First-principles data

potassium ruthenium oxide KRuO3 [R-3c] by DFT-HSE06 -> calculated direct gap E_g^dir 2.20 eV
sodium aluminum sulfide NaAlS2 [I4/mcm] by HSEsol -> calculated direct gap E_g^dir 4.60 eV, mass per unit volume 2.44 g/cc, ΔE vs. competing phases 33 meV atom⁻¹
NbNiAl intermetallic [F-43m] by DFT-r2SCAN -> calculated direct gap E_g^dir 0.11 eV
Fe3Si2Te6 [P-31c] by DFT-r2SCAN -> calculated direct gap E_g^dir 0.34 eV
magnesium metaborate (MgB2O4) [C2] by r2SCAN0 -> calculated direct gap E_g^dir 10.37 eV, mass per unit volume 3.40 g/cc, ΔE vs. competing phases 38 meV atom⁻¹
hafnium zirconium oxide HfZr2O6 [Immm] by r2SCANh -> calculated direct gap E_g^dir 5.02 eV, mass per unit volume 7.77 g/cc, ΔE vs. competing phases 61 meV atom⁻¹
CsCdIn3P4 [Cm] by HSEsol -> calculated direct gap E_g^dir 1.13 eV, mass per unit volume 4.89 g/cc, ΔE vs. competing phases 37 meV atom⁻¹
lithium zinc titanium oxide Li2ZnTiO4 [Pm] by DFT-HSE06 -> calculated direct gap E_g^dir 4.81 eV, mass per unit volume 3.51 g/cc, ΔE vs. competing phases 90 meV atom⁻¹
rhombohedral chromic sulfide by DFT-HSE06 -> calculated direct gap E_g^dir 1.39 eV; vs lab value: band gap = 0.98 eV (powder, UV-Vis absorption)
beta-GaS [P63/mmc] by DFT-HSE06 -> calculated direct gap E_g^dir 2.86 eV; vs lab value: smallest direct gap = 3.05 eV (hexagonal)
half-Heusler NbFeBi by DFT-HSE06 -> calculated direct gap E_g^dir 2.30 eV
potassium silver rhodium chloride K2AgRhCl6 [P21/c] by HSEsol -> calculated direct gap E_g^dir 2.60 eV, mass per unit volume 3.53 g/cc, ΔE vs. competing phases 4 meV atom⁻¹
lithium manganese titanium oxide Li2MnTiO4 [I-4m2] by r2SCAN+U -> calculated direct gap E_g^dir 0.56 eV
silver fluoborate (AgBF4) [I41/a] by DFT-PBE -> calculated direct gap E_g^dir 3.19 eV
barium nickel carbide BaNiC2 [I-4m2] by DFT-HSE06 -> calculated direct gap E_g^dir 1.17 eV
hafnium tin oxide HfSnO4 [Cmmm] by DFT-HSE06 -> calculated direct gap E_g^dir 4.15 eV, mass per unit volume 8.11 g/cc, ΔE vs. competing phases 23 meV atom⁻¹
barium lutetium indium selenide Ba2LuInSe5 [Cmc21] by DFT-HSE06 -> calculated direct gap E_g^dir 2.09 eV
NaLu2HF6 [C2/m] by DFT-HSE06 -> calculated direct gap E_g^dir 6.45 eV, mass per unit volume 6.42 g/cc, ΔE vs. competing phases 27 meV atom⁻¹
lithium zinc silicide Li2ZnSi4 [I-4] by DFT-HSE06 -> calculated direct gap E_g^dir 1.34 eV
ruthenium zirconium silicide Ru2ZrSi [Fm-3m] by DFT-HSE06 -> calculated direct gap E_g^dir 1.02 eV
silver lutetium gold fluoride AgLuAu2F6 [P-1] by DFT-HSE06 -> calculated direct gap E_g^dir 2.51 eV
hafnium titanium oxide Hf2TiO6 [P21/c] by DFT-HSE06 -> calculated direct gap E_g^dir 4.98 eV, calculated E_gap with SO coupling 4.93 eV, ΔE vs. competing phases 25 meV atom⁻¹
calcium tetrafluoroberyllate (CaBeF4) [I41/amd] by DFT-HSE06 -> calculated direct gap E_g^dir 10.26 eV, mass per unit volume 2.84 g/cc
potassium gadolinium oxide KGdO2 [R-3m] by DFT-PBE -> calculated direct gap E_g^dir 3.37 eV